When the Se$_\text{S}$ defect (next to 2 Cd, 1 Co and 1 Sb) in CoCdSb$_{2}$S$_{2}$ (space group Pm) (site fraction 1/8) is calculated with LDA, the a-axis length is 5.162 angstrom, the b is 3.736 angstrom, the lattice parameter c is 6.243 angstrom, the average distance from the impurity site to the 4 nearest atoms is 2.579 angstrom and the change in average atomic volume is 1.083 %.
When the (100) PtNiSi$_{2}$ surface (space group Pmn2$_{1}$) (3.5 Å thick film) is calculated with PBE, the specific surface energy is 1.5 J/m2.
When LaNi$_{2}$Ge$_{2}$ (space group I4/mmm) is calculated with PW91, the calculated bandgap energy is 0.0 eV. Measurements on it find a band gap of 0 eV (a metal, no gap).
When the P$_\text{O}$ defect in scheelite strontium tungstate (site fraction 1/16) is calculated with PBE, the net μ$_{spin}$ per cell is 1 μ_B and the largest local spin magnetic moment μ$_{spin}$ is 0.307 μ_B.
We ran HSE06 on the Bi$_\text{Sn}$ defect in SnSi$_{4}$C$_{5}$ (space group P3m1) (site fraction 1/4) (remark: doubtful) and found that its calculated largest energy gap near the Fermi level is 0.814 eV.
We ran TPSS on the Bi$_\text{W}$ defect (site 1 of 2) in a sheet of W$_{2}$MoS$_{6}$ (25% Bi doping) (remark: doubtful) and found that its calculated largest energy gap near the Fermi level is 0.367 eV.
When Ba$_{2}$Sr$_{2}$Hf$_{3}$ZrO$_{12}$ (space group P4mm) is calculated with PBEsol, the effective mass of electrons is 0.47 m₀.
When RhPtPb4 (space group Cmme) is calculated with PET-OMAD-S (machine-learned potential), the E$_{form}$ is -0.1 eV/atom.
When Cu4Mn2SiGeS8 (space group Pm) is calculated with HSEsol, the calculated bandgap energy is 1.9 eV.
When the (101) surface of NaGaSe2 (space group I4/mcm) (9.9 Å film) is calculated with PBE0@PBE, the CBM depth below vacuum is 2.9 eV.
We ran PET-MAD-S 1.6 (machine-learned potential) on Si$_{2}$GeSn (space group R3m) and found that its E$_{form}$ is 0.1 eV/atom.
We ran HSE06 on BaSrZr$_{2}$O$_{6}$ (space group Cmcm) and found that its calculated bandgap energy is 4.9 eV.
When the (100) TiVGe$_{2}$Si$_{2}$ surface (space group C2) (4.2 Å thick film) is calculated with LDA, the vacuum work function is 4.6 eV.
We ran HSE06@PBE on the (100) orthorhombic zinc germanium nitride surface (8.3 Å thick film) and found that its ionisation energy is 6.4 eV.
We ran PBE on Pd substituting for Ni in Al3Ni2 (space group R-3m) (12.5% Pd) and found that its average DOS within approximately ±0.4 eV of the Fermi level is 0.672 states/eV per atom.
When the (001) rubidium fluoride surface (space group Fm$\bar{3}$m) (13.7 Å thick film) is calculated with LDA, the CBM depth below vacuum is 0.9 eV.
We ran PBEsol on the W$_\text{Mo}^{0}$ defect in WMoB (space group P3m1) (calculated in a cell of 27 atoms) and found that its average DOS within approximately ±0.4 eV of the Fermi level is 0.395 states/eV per atom.
When the (10-10) surface of hexagonal-diamond Ge (space group P63/mmc) (13.9 Å film, hydrogen-capped) is calculated with PBE, the CBM depth below vacuum is 3.7 eV.
We ran PBEsol on rock-salt europium monoxide (remark: doubtful) and found that its average DOS within approximately ±0.2 eV of the Fermi level is 0.771 states/eV per atom and its spin polarization around the Fermi energy is 82.52 %.
We ran optB88-vdW on La$_{2}$PtAu (space group Amm2) and found that its cell volume per atom is 27 A^3/atom.
When the (001) W$_{2}$Mo surface (space group I4/mmm) (4.7 Å thick film) is calculated with BLYP, the average DOS within approximately ±0.2 eV of the Fermi level is 1.982 states/eV per atom.
We ran PBEsol on the (100) SnSiO$_{4}$ surface (space group C2) (10.0 Å thick film) and found that its CBM depth below vacuum is 6.6 eV.
When the (11$\bar{2}$0) ScTlS$_{2}$ surface (space group P6$_{3}$/mmc) (9.5 Å thick film) is calculated with HSE06, the calculated lowest direct band-gap energy E$_{dir}$ is 2.345 eV.
When TiMoN$_{2}$ (space group P$\bar{6}$m2) is calculated with PBE, the lowest zone-center optical phonon frequency (negative if imaginary) is 234.2 cm^-1.